When TiPtMgO₄ [No. 74] (+1% uniaxial strain along [001]) is calculated with DFT-PBEsol, the strain-induced change in total energy is 0.305 meV per atom and the longitudinal stress in uniaxial tension (+) or compression (−) is 0.960 GPa.

When omega-phase Ti (at 2 GPa) is calculated with rev-vdW-DF2, the theoretical VBM–CBM gap is 0.00 eV. In the lab, Ti (hexagonal) at ambient pressure shows a band gap of 0 eV (a metal, no gap).

When Re₂Gd₅C₇ [No. 65] is calculated with PBE+U, the volume is 14.8 Å³ per atom.

We ran DFT-PBEsol on CsGeI₂Br [No. 47] and found that its hole effective mass (harmonic mean over directions) is 0.297 m_e.

When FeSb₂ [No. 58] (started as Pnnm) is calculated with DFT-r2SCAN (remark: doubtful: it includes the strain energy of another functional's geometry), the formation enthalpy is 0.15 eV per atom. As measured, it has a formation enthalpy of -15.1 kJ/mol (298 K).

We ran r²SCAN+D3(BJ) on Ga₄In₄S₃Se₅ [No. 156] (remark: doubtful: it includes the strain energy of another functional's geometry) and found that its formation enthalpy is -0.69 eV per atom.

We ran DFT-PBE on Ga₄N₃P [No. 156] (-3% biaxial strain in the (10-10) plane) and found that its unit cell dimension c is 10.87 Å, its mass density is 5.514 g/cm^3, its mean nearest-neighbor separation is 1.984 Å, its shortest P–neighbor distance in the first coordination shell is 2.204 Å, its maximum distance from P to its first-shell neighbors is 2.321 Å and its strain component in the direction normal to (101̄0) is 2.122 %.

When AlScN₂ [No. 160] is calculated with DFT-PBEsol (remark: doubtful), the hole effective mass (harmonic mean over directions) is 2.224 m_e.

When Zr4InAlN2 [P-6m2] is calculated with PET-OMAD-S (machine-learned potential), the K_0 is 131 GPa.

We ran DFT-PBE on CuGeO₂ [No. 36] and found that its mass density is 5.677 g/cm^3, its mean nearest-neighbor separation is 1.939 Å, its lattice parameter a is 3.959 Å, its b-axis length is 5.377 Å, its unit cell dimension c is 9.242 Å and its avg. NN distance at the Cu site (5 neighbors) is 2.218 Å.

When TiGeO4 [Cmmm] is calculated with DFT-HSE06, the theoretical VBM–CBM gap is 2.81 eV.

When InN (-0.75% uniaxial strain along [1-100]) is calculated with LAK, the theoretical direct band gap is 0.212 eV. As measured, unstrained InN (P63mc) has a band gap of 0.67 eV.

When Ti₃NbO₈ [No. 12] is calculated with DFT-PBEsol, the volume is 10.7 Å³ per atom.

When HfAg5Sn2 [Pmm2] (-1% biaxial strain in the (100) plane) is calculated with PET-OMat-S (machine-learned potential), the volume is 19.6 Å³ per atom.

When GaAuSSe [No. 160] is calculated with MACE-MPA-0 (machine-learned potential) (remark: doubtful: it includes the strain energy of another functional's geometry), the formation enthalpy is -0.28 eV per atom.

We ran PBEsol+D3 on SnCs₂I₆ double perovskite and found that its volume is 40.9 Å³ per atom. Experiment gives it a volume of 43.67 Å³/atom (293 K, diffraction).